Calculated properties

In the lab, WSSe (alloy, P63/mmc) shows an optical gap of 1.77 eV (1 layer, micro-photoluminescence peak).
Task: estimate the HSE06@PBE result for a free-standing 2D crystal of WSSe (Cm) (3-layer).
Answer: calculated minimum direct energy gap 1.927 eV

Q: What does PBE give for a neutral N vacancy (V_N) in GaAlN2 (C222) (-0.5% biaxial strain in the (110) plane (cubic {100}), 32-atom supercell)?
A: The net spin magnetic moment per cell is 0.925 μ_B and the max. atomic spin moment m_s is 0.113 μ_B.

Task: estimate the HSE06 result for neutral W on the Te site (W_Te) in a sheet of tungsten ditelluride (periodic cell with 36 atoms).
Answer: valence band maximum below the vacuum level 4.23 eV

Task: estimate the r2SCAN result for a neutral Si vacancy (site 4 of 4) in WMo3Si8 (C2/m) (36-atom cell).
Answer: mean density of states in a window of roughly ±0.4 eV centred on E_F 0.317 states/eV per atom